Computed values

PtS2Cl2 [C2/m], +2.4% uniaxial deformation along [010] | HSE06+D3 (remark: without LO-TO splitting) | highest Γ-point phonon frequency 491 cm^-1
Pb2SiS4 [Ama2] | r²SCAN (remark: without LO-TO splitting) | highest Γ-point phonon frequency 515 cm^-1
BeCd3O4 [I-42m] | r2SCAN+D3(BJ) | lowest zone-centre optic mode frequency (negative when imaginary) 81.13 cm^-1
Mg2CuIn [Cmmm] | WC | near-Fermi-level density of states (DOS, window half-width ≈ 0.2 eV) 0.292 states/eV per atom | average v_F 10.06 10⁵ m/s
GaAl2N3 [P4/nmm] | HSE06 | computed direct band gap 3.872 eV [observed: GaAl2N3 (alloy, P63mc): band gap 4.87 eV (film, optical transmittance and reflectance)]
RbTlI2O6 [Pm] | HSE12s | electron effective mass m* 0.53 m0
CaMg2Sb2 [P-3m1], +1.5% uniaxial deformation along [11-20] | PBEsol | E(ε) − E(0) 1.287 meV/atom | uniaxial stress (+ tensile, − compressive) 1.000 GPa
TiWC2 [R3m] | SevenNet-0 (machine-learned potential) | compression modulus 313 GPa
BaBiSbO6 [P312], lattice parameters set to BaBiAsO6 values | r²SCAN (remark: without LO-TO splitting) | highest Γ-point phonon frequency 680 cm^-1
InAl2P2As [I-4m2], (110) biaxial strain, ε = -1.5% | GFN1-xTB (tight binding) | V/N 23 Å³/atom
CsHgF [P4/nmm] | r²SCAN | lowest zone-centre optic mode frequency (negative when imaginary) 22.47 cm^-1
ReO3 [P6322] | MS1 | computed energy band gap 0.0 eV [observed: ReO3 (phase not stated): band gap 0 eV (metallic, no gap)]
Mg4Pt3AuSb4 [P-43m] | PET-OMAD-S (machine-learned potential) | speed of sound (shear waves, polycrystal) 1.985 km s⁻¹ | Debye temperature from elastic constants 240.0 K
Mo8NbW [P-1], lattice parameters set to Mo8CrW values | r²SCAN (remark: without LO-TO splitting) | highest Γ-point phonon frequency 294 cm^-1
Sr4NiPtCu2P4 [Imm2] | GAM | V/N 21 Å³/atom
SrGe2I6 [C2/m] | HSE06 | computed direct band gap 3.085 eV
Ge4SF6 [R3], pressurized to 4.5 GPa | r2SCAN+D3(BJ) | computed direct band gap 3.269 eV
PbGe8C [R3m] | HSE06 | heat of formation 0.4 eV atom⁻¹
ZnAlAsS [R3m], (0001) biaxial strain, ε = -1.2% | PBEsol on HSE06 bands + SOC | directionally averaged electron mobility at 300 K 610.8 cm²/(V s) | mean electron mobility in the plane of strain at 300 K 566.2 cm²/(V s) | 300 K electron mobility, perpendicular to the plane of strain 699.9 cm²/(V s) | isotropically averaged hole mobility (T = 300 K) 146.3 cm²/(V s) | mean in-plane hole mobility at 300 K (plane of strain) 203.0 cm²/(V s) | component of the hole mobility tensor normal to the strained plane at 300 K 32.83 cm²/(V s)
Ta4Rh3Au [I4/mmm] | PBEsol | V/N 16 Å³/atom
Zr4RhGa [I422] | vdW-DF-C09 | V/N 19 Å³/atom
In2Ga2As3Sb [Cmm2] | HSE06 | hole conductivity effective mass (directional harmonic mean) 0.061 m0
Mn2AuGe [P4/mmm] | r²SCAN (remark: doubtful; without LO-TO splitting) | highest Γ-point phonon frequency 212 cm^-1
Fr6Se2IBr [P-6m2], (0001) biaxial strain, ε = +1% | PBEsol | lowest zone-centre optic mode frequency (negative when imaginary) -33.79 cm^-1 | ε_∞ (isotropic average) 3.574 | static refractive index n(0) averaged over directions 1.891